Q: What does r²SCAN give for Ag2 Sc2 Zn15 in R-3m?
A: The average volume per atom is 15.2 Å³/atom.

Task: estimate the r²SCAN result for Ir3 Ni2 Sr1 in P6/mmm.
Answer: average volume per atom 16.2 Å³/atom

Task: estimate the r²SCAN result for Ni1 P2 Ru3 in Pmc21.
Answer: average volume per atom 12.6 Å³/atom

Task: estimate the r²SCAN result for Sc3 Te6 Tl2 in C2/m.
Answer: average volume per atom 33.3 Å³/atom

As measured, CaTe (Fm-3m) has a volume of 31.93 Å³/atom (diffraction).
Task: estimate the r²SCAN+rVV10 result for CaTe in F-43m.
Answer: average volume per atom 43.7 Å³/atom

Task: estimate the r²SCAN result for La2 O1 Sb1 in P4/nmm.
Answer: average volume per atom 26.0 Å³/atom

Task: estimate the r²SCAN result for Bi2 Mg1 Mn1 O6 in R3.
Answer: average volume per atom 11.9 Å³/atom

Task: estimate the r²SCAN+rVV10 result for Rb2Pb2Te3 in C2/c.
Answer: average volume per atom 40.6 Å³/atom

Task: estimate the r²SCAN result for Mo3Al8 in C2/m.
Answer: average volume per atom 14.9 Å³/atom

Q: What does r²SCAN give for ZnTiTa2O8 in P2?
A: The average volume per atom is 11.0 Å³/atom.

Q: What does r²SCAN give for O7 Pd1 Sm4 in P-1?
A: The average volume per atom is 14.4 Å³/atom.

Q: What does r²SCAN give for ScMoB4 in P6/mmm?
A: The average volume per atom is 9.2 Å³/atom.

Task: estimate the r²SCAN result for Ba4 O10 Ru3 in Cmce.
Answer: average volume per atom 14.8 Å³/atom

Q: What does r²SCAN give for BaMg6Zn4 in P-6m2?
A: The average volume per atom is 21.7 Å³/atom.

Q: What does r²SCAN+rVV10 give for Bi2 Cs3 In2 in Immm?
A: The average volume per atom is 46.6 Å³/atom.

Q: What does r²SCAN+U give for La15Cu16SnO48 in P1?
A: The average volume per atom is 11.6 Å³/atom.